## Zn5S3Se2 (R3m), under uniaxial strain of -2.4% in the [1-100] direction
LDA results
cell volume per atom: 19.7 Å^3/atom

## Mo3WS8 (Imm2), -0.75% uniaxial strain along [001]
PBE results
remark: doubtful
electron effective mass m*: 0.57 mₑ

## Pt (platinum)
LDA results
elastic modulus C44: 92.45 GPa
ν (Hill average): 0.393
polycrystalline longitudinal elastic wave velocity v_l: 4.326 km/s
shear sound speed (polycrystalline): 1.816 km/s
Θ_D (elastic): 249.7 K
experiment: C44 = 76.5 GPa (fcc), Poisson's ratio = 0.396 (fcc, 298 K, annealed), longitudinal speed of sound = 3.96 km/s (298 K), transverse speed of sound = 1.67 km/s (polycrystal, 293 K), Debye temperature = 240 K (calorimetric, low-temperature limit)

## indium gallium aluminum arsenide In2Ga2AlAs5 (R3m), +2.4% [11-20]/[1-100] shear strain
PBEsol results
average nearest-neighbor distance: 2.483 angstrom
minimum first-shell coordination distance d_min of Al: 2.445 angstrom
first-shell Al bond distance (max.): 2.510 angstrom

## tin germanide SnGe (P63/mmc)
LDA results
cell volume per atom: 23.0 Å^3/atom

## ruthenium cobalt silicide RuCo3Si4 (R3), +5.4% [1-100]/[0001] shear strain
PBEsol results
average nearest-neighbor distance: 2.296 angstrom
minimum first-shell coordination distance d_min of Co: 2.263 angstrom
first-shell Co bond distance (max.): 2.851 angstrom

## AgIn (R-3m), +3% biaxial strain in the (0001) plane
LDA results
density of states within about 0.2 eV of the Fermi energy: 0.380 states/eV per atom
avg. in-plane stress (+ = tension): 2.564 GPa

## rubidium manganese thallium fluoride RbMnTlF6 (Imma)
PBE+U results
formation energy from the elements: -2.64 eV per atom

## Nb2CIn MAX phase (P63/mmc)
PBE results
density of states within about 0.2 eV of the Fermi energy: 0.462 states/eV per atom

## silver tin bromide Ag2SnBr6 (Fm-3m)
PBEsol results
formation energy from the elements: -0.31 eV per atom

## NbW2ReS8 (Pmm2), +0.8% uniaxial strain along [001]
rev-vdW-DF2 results
cell volume per atom: 18.2 Å^3/atom

## Cs4BiSbCl12 (P-3m1)
PBE results
remark: doubtful: the gap is so narrow that the bands may be inverted
electron effective mass m*: 1.61 mₑ

## Li3TaO4 (Pmn21)
HSEsol results
calculated band gap: 6.72 eV
experiment: Li3TaO4 (alloy, Fm-3m): band gap = 4.65 eV

## SiTe2 (Ibam)
r2SCAN results
calculated band gap: 0.00 eV

## Al2PSb (R3m)
PBE results
cell volume per atom: 25.4 Å^3/atom

## strontium magnesium nitride SrMg2N2 (P4mm), under uniaxial strain of -1.5% in the [100] direction
AM05 results
electron effective mass m*: 0.22 mₑ